According to DFT-PBE, Fe2NiO3 [#139] has a lattice constant a of 2.978 Å, a lattice constant c of 13.02 Å, a density of 6.279 g/cm³, a mean distance to the nearest neighbour of 2.077 Å and a shortest distance between two atoms of 2.041 Å.
At the DFT-PBE level, a neutral aluminum self-interstitial (Al_i) in ordered In0.875Al0.125N [#111] (32-atom cell) shows a calculated gap between filled and empty levels of 0.000 eV.
At the PBEsol0 level, ScBiO2Se [#63] (remark: doubtful: it includes the strain energy of another functional's geometry) shows an energy of mixing from Bi2O2Se and Sc2O2Se in the I4/mmm structure of 45.06 meV/atom.
According to DFT-PBEsol, neutral antisite lead on the silicon sublattice (Pb_Si) in Ru4Pb3Si [#146] (32-atom cell) has a mean outward shift of the defect site's first shell of neighbours of 0.346 Å and a largest shift of a host atom of 0.411 Å.
According to DFT-PBE, ordered Cs2PbSn0.5Ge0.5I6 [#6] has a volume of 47.7 Å³/atom.
According to MACE-MPA-0+D3(BJ) (machine-learned potential), Mg2VBr6 [#162] has a formation energy of -1.46 eV/atom.
According to DFT-PBE, tetragonal WSi2 has a formation energy of -0.34 eV/atom. As measured, it has a formation enthalpy of -91.5 kJ/mol (tetragonal).
According to SevenNet-0 (machine-learned potential), a (001)-oriented surface of W2MoSi6 [#21] (6.6 Å film) has a surface energy of 1.27 J/m2.
According to optB88-vdW, Al2Cu [#164] has a density of states within about 0.2 eV of the Fermi level of 0.228 states/eV per atom and a mean Fermi velocity of 10.49 10⁵ m/s.
At the MACE-MPA-0 (machine-learned potential) level, In6AlGaTe7S [Cm] shows a volume of 33.0 Å³/atom.
According to PBE0@PBE, a (11-20)-oriented surface of ordered Cd0.5Zn0.5S [#156] (7.9 Å film) has a calculated smallest direct gap of 3.951 eV.
At the DFT-PBEsol level, Ta2NbN3 [#25] shows a lattice constant a of 2.894 Å, a lattice constant b of 8.988 Å and a lattice constant c of 5.190 Å.
At the PET-OMAD-S (machine-learned potential) level, Si substituting for As in CaNi2As2 [I4/mmm] (1 in 10) shows a substitution energy of -0.18 eV.
At the DFT (LDA) level, a neutral titanium vacancy (Vac_Ti) in TiVO4 [#65] (under +1% of biaxial strain in the (001) plane ({001} on the underlying tetragonal axes), 24-atom cell, from the pure elements) (remark: doubtful: it includes the strain energy of another functional's geometry) shows a formation energy of 8.52 eV.
At the DFT-PBEsol level, a (100)-oriented surface of TaMo [#65] (9.6 Å film) shows a work function of 3.98 eV.
According to r2SCAN+D3(BJ), a two-dimensional crystal of ZrSnS4 [#10] (1 layer) has an ionization energy of 6.90 eV.
At the DFT-PBE level, a (001)-oriented surface of TiSe [#62] (12.3 Å film) (remark: doubtful: it includes the strain energy of another functional's geometry) shows a surface energy of 1.14 J/m2.
At the vdW-DF-cx level, InBP2 [#160] shows a volume of 18.4 Å³/atom.
At the PBE+D3 level, a gallium dopant on a silicon site (Ga_Si) (site 2 of 2) in 4H-SiC (1 in 16) shows a substitution energy of 2.54 eV.
At the DFT-r2SCAN level, a carbon dopant on a nitrogen site (C_N) (next to 4 In and 2 Y) in YIn3N4 [#221] (1 in 16) shows a lattice constant a of 4.742 Å, a mean distance from the doped site to its 6 nearest neighbours of 2.376 Å and a change in volume per atom of 0.629 %.
At the optB88-vdW level, a zinc dopant on an aluminum site (Zn_Al) in RuCuAl4 [#123] (6.25% Zn) shows a density of states within about 0.4 eV of the Fermi level of 0.369 states/eV per atom.
At the PBE+D4 level, a (11-20)-oriented surface of GaBNP [#160] (8.0 Å film) (remark: doubtful: it includes the strain energy of another functional's geometry) shows a surface energy of 1.65 J/m2.
According to DFT-r2SCAN, beta-FeB [#62] has a density of states within about 0.2 eV of the Fermi level of 0.592 states/eV per atom, a spin polarisation near the Fermi level of -36.10 % and a largest spin moment on one atom of 1.957 μB. As measured, it has an ordered moment of 1.1 μB (for Fe, 4 K, magnetisation).
At the DFT-PBEsol level, BaS [P63/mmc] shows a formation energy of -2.05 eV/atom. As measured, BaS (Fm-3m) has a formation enthalpy of -460 kJ/mol (298 K).
At the WC level, a (001)-oriented surface of TaAg [#129] (18.1 Å film) (remark: doubtful: it includes the strain energy of another functional's geometry) shows a surface energy of 4.07 J/m2.
At the PET-OMat-S (machine-learned potential) level, a (100)-oriented surface of rutile VO2 [#136] (13.6 Å film) shows a surface energy of 1.02 J/m2.
At the DFT-PBEsol level, Ge substituting for Ga in GaAl3O6 [R3] (1 in 4) shows a lattice constant a of 4.855 Å, a lattice constant c of 13.16 Å, a mean distance from the doped site to its 6 nearest neighbours of 2.080 Å and a change in volume per atom of 1.085 %.
According to DFT-HSE06, a (100)-oriented surface of α-PbO2 (10.1 Å film) has a calculated smallest direct gap of 1.015 eV.
At the DFT-PBEsol level, Ca2Ti2MnO8 [#12] shows a hole mass (harmonic mean over directions) of 3.086 m_e, a shear modulus (Hill average) of 57.02 GPa, a Young's modulus (Hill average) of 150.3 GPa, a highest zone-centre vibration of the computed cell of 674.1 cm⁻¹, a largest spin moment on one atom of 2.390 μB and an energy of mixing from Ca2Mn3O8 and Ca2Ti3O8 in the C2/m structure of -5.649 meV/atom.
According to DFT-r2SCAN, ordered In0.25Ga0.25Al0.5N [#156] has a calculated widest gap near the Fermi level of 1.401 eV and a calculated gap between filled and empty levels of 1.401 eV.
According to DFT-PBE, a two-dimensional crystal of LaYTe6 [#38] (1 layer) has a work function of 5.04 eV.
According to rVV10, a neutral selenium vacancy (V_Se) (site 4 of 7) in GeIn3SbSe7 [#156] (36-atom cell, from the pure elements) has a formation energy of 1.74 eV.